Simulation summary

1. Cs2Hg3S4 (Ibam): r2SCAN atomisation energy per atom 2.34 eV per atom
2. lakargiite (CaO3Zr): r2SCAN+rVV10 calculated minimum direct band gap 4.59 eV
3. antifluorite ORb2: r2SCAN average volume per atom 25.6 A^3/atom; vs observed: volume 25.52 Å³/atom (diffraction)
4. Na2Ta4O11 (R-3c): r2SCAN heat of formation -2.99 eV per atom
5. Pd2HfGa (Fm-3m): BEEF-vdW, with its ensemble's spread heat of formation -0.68 eV per atom
6. Zr2Ag (I4/mmm): optB88-vdW heat of formation -0.13 eV per atom
7. FePS3 (C2/m): HSE06 lattice parameter a 5.964 angstrom, length of lattice vector b 10.357 angstrom, c-axis length 7.539 angstrom, β angle 105.52 deg; vs observed: a = 5.958, b = 10.31, c = 6.73 Å (powder X-ray diffraction, on the paper's own axes)
8. orthorhombic Bi2O6W (Pca2_1): revPBE+D3 heat of formation -1.66 eV per atom; vs observed: formation enthalpy -1441 kJ/mol (oxide-melt solution calorimetry)
9. beta-Mg2Si: SCAN calculated minimum direct band gap 2.49 eV; vs observed: smallest direct gap 2.17 eV
10. 1T-Cl2V: revPBE (remark: it relaxed far from the starting structure) lattice parameter a 3.610 angstrom, c-axis length 8.044 angstrom; vs observed: a = 3.6 Å
11. β-GaLiO2: BLYP ε(0) 7.5; vs observed: static permittivity 8.5 (for longitudinal-wave transducer element)
12. zabuyelite (CLi2O3): revPBE+D3 heat of formation -1.90 eV per atom; vs observed: formation enthalpy -1215.9 kJ/mol (298 K)
13. alpha-As2BaZn2: r2SCAN average volume per atom 23.2 A^3/atom; vs observed: volume 23.19 Å³/atom (diffraction)
14. monoclinic Ni3Ta: B3LYP lattice parameter a 4.558 angstrom, length of lattice vector b 5.108 angstrom, c-axis length 8.685 angstrom, β angle 100.92 deg; vs observed: a = 4.532, b = 5.125, c = 8.632 Å (quoted cell, on the paper's own axes)
15. Rh2Si (Pnma): r2SCAN+rVV10 average volume per atom 13.0 A^3/atom
16. rock-salt CaO (Fm-3m): optB86b-vdW lattice parameter a 4.786 angstrom; vs observed: a = 4.8 Å (sodium chloride structure, 298 K)
17. zinc-blende GaSb (F-43m): r2SCAN longitudinal velocity of sound 4.24 km s⁻¹; vs observed: longitudinal speed of sound 4.26 km/s (298 K)
18. orthorhombic I (Cmce): PBEsol lattice parameter a 7.512 angstrom, length of lattice vector b 4.396 angstrom, c-axis length 9.626 angstrom; vs observed: a = 7.258, b = 4.783, c = 9.824 Å (293 K, selected crystallographic value, on the paper's own axes)
19. CsSbSe2 (P2_1/c): HSE06, corrected for spin-orbit coupling calculated E_gap 1.96 eV
20. zinc-blende BeSe (F-43m): BLYP heat of formation -0.90 eV per atom
21. In3La (Pm-3m): RPBE heat of formation -0.47 eV per atom; vs observed: formation enthalpy -209 kJ/mol (AuCu3 type, 298 K, calorimetry)
22. Cs2CuNbSe4 (Fddd), cell and ions relaxed in r2SCAN+rVV10: PBE0 calculated E_gap 3.25 eV
23. Se3Zr (P2_1/m): r2SCANh average volume per atom 25.0 A^3/atom; vs observed: volume 23.74 Å³/atom (diffraction)
24. diaspore (AlHO2): HSEsol lattice parameter a 9.341 angstrom, length of lattice vector b 2.822 angstrom, c-axis length 4.354 angstrom; vs observed: a = 9.425, b = 2.845, c = 4.401 Å (diffraction, on the paper's own axes)
25. C15 ScIr2 (Fd-3m): rev-vdW-DF2 heat of formation -0.74 eV per atom; vs observed: formation enthalpy -0.687 eV per atom (by direct synthesis calorimetry)
26. Heusler GaNi2Ti (Fm-3m): vdW-DF3-opt2 average volume per atom 12.5 A^3/atom; vs observed: volume 12.71 Å³/atom (diffraction)
27. pyrite-type PtSb2: optB88-vdW elastic tensor component C33 205 GPa, elastic tensor component C44 42.5 GPa, elastic tensor component C66 42.5 GPa; vs observed: C44 59 GPa (pyrite, single crystal, 298 K, ultrasonic pulse-echo)
28. FeB-type NiY (Pnma): r2SCANh heat of formation -0.36 eV per atom
29. dolomite C2CaMgO6: RPBE ε(0) 8.6; vs observed: static permittivity 6.8 (dolomite, mean value for natural mineral)
30. szomolnokite (FeSO4·H2O): HSE06+D3 (remark: D3 may have made this false; in its own antiferromagnetic order) total magnetic moment per atom 0.00 μB per atom
31. O'3-NaNiO2: HSEsol elastic tensor component C33 233 GPa, elastic tensor component C44 73.7 GPa, elastic tensor component C66 101 GPa
32. CuGeLa3Se7 (P6_3), cell and ions relaxed in r2SCAN+rVV10: PBE0 calculated E_gap 2.81 eV; vs observed: band gap 2.0 eV (hexagonal, approximate value)